Calculated properties

| formula | symmetry | observed | functional | result |
|---|---|---|---|---|
| 1T-SnSe2 | P-3m1, no. 164 | a = 3.808, c = 6.129 Å (powder X-ray diffraction) | MS2 | lattice parameter along the a axis 3.841 angstrom; unit-cell edge length c 6.610 angstrom |
| cubic Laves phase YFe2 | - | saturation moment per atom = 0.9667 μB (4.2 K, saturation magnetization) | vdW-DF-cx | magnetic moment per atom 0.96 μ_B/atom |